Simulation summary

| Compound | Space group | System | experiment | Functional | Remark | Result |
|---|---|---|---|---|---|---|
| Ta2SiGe | P2/m | - | - | hybrid DFT (HSE06) | - | E$_{form}$ -0.20 eV per atom |
| rhombohedral ordered CdS$_{0.8}$Te$_{0.2}$ | R3m, No. 160 | - | - | Stillinger-Weber (force field) | - | K$_0$ 58 GPa |
| tetragonal Cl2 Cs2 F2 Pb1 | I4/mmm, No. 139 | - | - | DFT (r2SCAN) | - | volume per atom 29.8 Å3/atom |
| tetragonal Cu1 Rh2 | I4/mmm, No. 139 | - | - | DFT (r2SCAN) | - | electrical resistivity at 300 K 14.4 μΩ cm |
| triclinic Cr3 S1 Se5 V1 | P1, No. 1 | - | - | DFT (r2SCAN) | - | ρ 5.281 g cm⁻³; mean nearest-neighbour distance 2.474 angstrom; cell length a 6.288 angstrom; b-axis length 6.314 angstrom; lattice parameter c 6.764 angstrom; average bond length from Se to its 4 closest atoms 2.543 angstrom |
| LaGd3Y4Bi4 | C2/m | - | - | DFT (PBEsol) | - | volume per atom 28.7 Å3/atom |
| orthorhombic Co1 Cu2 Ru2 | Immm, No. 71 | keeping the Ru$_2$Rh$_2$Co lattice | - | DFT (r2SCAN) | - | mean density of states in a window of roughly ±0.2 eV centred on E$_F$ 0.733 states/eV per atom; spin polarisation near the Fermi level 6.57 %; maximum spin magnetic moment on a single atom 2.020 μB |
| ZnHg2Te3 | I212121 | - | - | PBEsol+D3(BJ) | doubtful: it includes the strain energy of another functional's geometry | ΔE$_{mix}$ vs. P6422 ZnTe and P6422 HgTe 9.165 meV per atom |
| trigonal Hg1 Mg5 O6 | P$\bar{3}$m1, No. 164 | - | - | DD-r2SCANH | - | theoretical bandgap energy 3.69 eV |
| monoclinic Fe2 O7 P2 | C2/m, No. 12 | - | Fe2 O7 P2 (P21/c): volume 10.37 Å³/atom (296 K, diffraction) | DFT (r2SCAN) | - | volume per atom 11.0 Å3/atom |
| rhombohedral F1 Hf1 N1 | R$\bar{3}$m, No. 166 | - | - | HLE17 | - | electron band mass 1.01 m0 |
| tetragonal Au1 La2 Sc1 | P4mm, No. 99 | - | - | SCAN | doubtful: it relaxed to a cell whose proportions differ from the given one's by over 8% | theoretical bandgap energy 0.00 eV |
| monoclinic ordered AgGaS$_{0.5}$Se$_{1.5}$ | C2, No. 5 | (001)-plane biaxial strain: +1.6% | - | N12 | - | theoretical bandgap energy 0.64 eV |
| tetragonal Co5 Nb1 Ti4 | P4/mmm, No. 123 | - | - | AM05 | - | mean density of states in a window of roughly ±0.2 eV centred on E$_F$ 1.340 states/eV per atom; spin polarisation near the Fermi level -3.68 %; maximum spin magnetic moment on a single atom 0.715 μB |
| Fe6SnGe | P4/mmm | on the lattice of Fe6GaGe | - | PBEsol+DMFT | - | theoretical bandgap energy 0.00 eV |
| rhombohedral Na1 Nb1 O2 | R3m, No. 160 | - | - | DFT (r2SCAN) | - | E$_{form}$ -2.49 eV per atom |
| K3RbZnAs2 | R3m | - | - | SevenNet-0 (machine-learned potential) | - | E$_{form}$ -0.45 eV per atom |
| monoclinic Ag1 Au2 Zn1 | Pm, No. 6 | - | - | DFT (PBEsol) | - | mean density of states in a window of roughly ±0.2 eV centred on E$_F$ 0.289 states/eV per atom; Voigt–Reuss–Hill shear modulus 17.98 GPa; aggregate Young's modulus Y (VRH) 51.74 GPa; intraband plasma frequency ω$_p$ (isotropic average) 7.561 eV; ⟨ρλ⟩ (orientational average) 10.17 10⁻¹⁶ Ω m²; Voigt-Reuss-Hill Poisson ratio ν$_{VRH}$ 0.439 |
| rhombohedral In3 Pb1 Sb3 Sn2 | R3, No. 146 | - | - | hybrid DFT (HSE06) | - | theoretical bandgap energy 0.00 eV |
| tetragonal K2 Te1 | P4/nmm, No. 129 | - | K2 Te1 (Fm-3m): volume 45.15 Å³/atom (diffraction) | DFT (PBEsol) | - | volume per atom 40.0 Å3/atom |
| tetragonal Ca1 Mg3 N4 Rh4 | I4/mmm, No. 139 | - | - | DFT (PBEsol) | - | K$_0$ 142 GPa |
| tetragonal Cl4 Na2 O2 Ru1 | I4/mmm, No. 139 | - | - | PBEsol+DMFT | - | maximum long-time d-shell magnetic moment in the paramagnetic phase 0.021 μB; maximum instantaneous local moment of a d shell 1.528 μB |
| orthorhombic ordered Ge$_{1.5}$Si$_{1.5}$C | Pmm2, No. 25 | pressure: 6 GPa | - | DFT (PBEsol) | - | volume per atom 15.0 Å3/atom |
| monoclinic Ca2 Cd1 Cs1 O4 Rb1 | Cm, No. 8 | - | - | DFT (PBEsol) | - | volume per atom 19.6 Å3/atom |
| monoclinic F4 O2 Rb2 W1 | C2/m, No. 12 | - | - | DFT (PBEsol) | - | volume per atom 16.7 Å3/atom |
| AgSnGaF6 | P3 | - | - | DFT (LDA) | - | volume per atom 12.0 Å3/atom |
| tetragonal Mo1 Pt3 | P4/mmm, No. 123 | - | - | BEEF-vdW | - | E$_{form}$ -0.25 eV per atom |
| InAl2N3 | P-3m1 | at 6 GPa | - | DFT (r2SCAN) | without LO-TO splitting | top zone-centre optical mode 750 cm^-1 |
| Ba4SbP | Cmcm | - | - | DFT (r2SCAN) | - | E$_{form}$ -1.00 eV per atom |
| FeGe2 | I4/mcm | - | ordered moment 1.2 μB (tetragonal Al2Cu type, for Fe) | DFT (LDA) | - | mean density of states in a window of roughly ±0.2 eV centred on E$_F$ 0.547 states/eV per atom; spin polarisation near the Fermi level -24.52 %; maximum spin magnetic moment on a single atom 1.179 μB |
| ThCr2Si2-type SrCo$_2$Si$_2$ | I4/mmm, No. 139 | (001)-plane biaxial strain: -1% | - | MACE-MPA-0 (machine-learned potential) | - | lowest zone-center optical phonon frequency (negative if imaginary) 144.2 cm^-1 |
| CoP2O6 | P-31m | - | - | DFT (r2SCAN) | not the ground state; without LO-TO splitting | top zone-centre optical mode 874 cm^-1 |